Computed values

HSE06 run on Al2In2PAsSb2 in Cm, -0.5% uniaxial strain along [100] (remark: without LO-TO splitting) finished: maximum zone-center phonon frequency (no LO-TO splitting) = 358 cm^-1
HSE06+D3(BJ) run on CrIrTe in Cmcm (remark: without LO-TO splitting) finished: maximum zone-center phonon frequency (no LO-TO splitting) = 381 cm^-1
r²SCAN run on Cs2K2Mg4Bi3Sb in I4mm (remark: without LO-TO splitting) finished: maximum zone-center phonon frequency (no LO-TO splitting) = 259 cm^-1
rVV10 run on Th3Se3H3IBr2 in Cm (remark: without LO-TO splitting) finished: maximum zone-center phonon frequency (no LO-TO splitting) = 1080 cm^-1
HSE06 run on Ti2Ag in I4/mmm (remark: without LO-TO splitting) finished: maximum zone-center phonon frequency (no LO-TO splitting) = 307 cm^-1
PBEsol run on Rb4SSe in P4/mmm (remark: without LO-TO splitting) finished: maximum zone-center phonon frequency (no LO-TO splitting) = 157 cm^-1
HSE06 run on Cs2HgSiSe4 in I-42m (remark: without LO-TO splitting) finished: maximum zone-center phonon frequency (no LO-TO splitting) = 411 cm^-1
optB88-vdW run on fluorite-type PtSn2, under biaxial strain of +1.2% in the (110) plane (remark: without LO-TO splitting) finished: maximum zone-center phonon frequency (no LO-TO splitting) = 130 cm^-1
LC-ωPBE run on beta-zinc molybdenum oxide, ε = +3% along [001], all other strain components zero (remark: without LO-TO splitting) finished: maximum zone-center phonon frequency (no LO-TO splitting) = 957 cm^-1; vs expt.: unstrained ZnMoO4 (P2/c): highest zone-centre phonon 878 cm⁻¹ (powder, FT-Raman)
PBEsol run on LaGeN2F in Cmcm, uniaxial [100] strain of -0.8% (remark: without LO-TO splitting) finished: maximum zone-center phonon frequency (no LO-TO splitting) = 955 cm^-1
r2SCAN+D3(BJ)-ATM run on LiIrSe2 in P-3m1 (remark: without LO-TO splitting) finished: maximum zone-center phonon frequency (no LO-TO splitting) = 310 cm^-1
r²SCAN run on PbAl2Si2O8 in P-3 (remark: without LO-TO splitting) finished: maximum zone-center phonon frequency (no LO-TO splitting) = 1169 cm^-1
PBEsol run on cobalt monogermanide in Pnma (remark: without LO-TO splitting) finished: maximum zone-center phonon frequency (no LO-TO splitting) = 305 cm^-1
PET-OMat-S (machine-learned potential) run on ScZrRuIr in F-43m (remark: without LO-TO splitting) finished: maximum zone-center phonon frequency (no LO-TO splitting) = 253 cm^-1
SevenNet-0 (machine-learned potential) run on CsAuMgTe2 in Cmme, under biaxial strain of +1.5% in the (010) plane (remark: without LO-TO splitting) finished: maximum zone-center phonon frequency (no LO-TO splitting) = 237 cm^-1
PBEsol run on Nb4AuSiC2 in P-6m2 (remark: without LO-TO splitting) finished: maximum zone-center phonon frequency (no LO-TO splitting) = 640 cm^-1
PBEsol run on Nb2Pd2LiAg in Amm2, fixed Zr2Pd2LiAg cell (remark: without LO-TO splitting) finished: maximum zone-center phonon frequency (no LO-TO splitting) = 412 cm^-1
PET-OMAD-S (machine-learned potential) run on AgZnAlS3 in Cm (remark: without LO-TO splitting) finished: maximum zone-center phonon frequency (no LO-TO splitting) = 468 cm^-1
PET-MAD-S 1.6 (machine-learned potential) run on Ba2LaZrO6 in C2/m, at 8 GPa (remark: without LO-TO splitting) finished: maximum zone-center phonon frequency (no LO-TO splitting) = 695 cm^-1
HSE06 run on BaAg2PtAu in I4mm (remark: without LO-TO splitting) finished: maximum zone-center phonon frequency (no LO-TO splitting) = 146 cm^-1
PBEsol run on InAu2AsTe4 in P1 (remark: without LO-TO splitting) finished: maximum zone-center phonon frequency (no LO-TO splitting) = 178 cm^-1
PBEsol run on HgCu4 in I4/m, uniaxial [110] strain of -1% (remark: without LO-TO splitting) finished: maximum zone-center phonon frequency (no LO-TO splitting) = 205 cm^-1
PET-OMat-S (machine-learned potential) run on AlB4As5 in R3m (remark: without LO-TO splitting) finished: maximum zone-center phonon frequency (no LO-TO splitting) = 676 cm^-1
PET-OMat-S (machine-learned potential) run on Y2RuZn2 in I4/mmm (remark: without LO-TO splitting) finished: maximum zone-center phonon frequency (no LO-TO splitting) = 194 cm^-1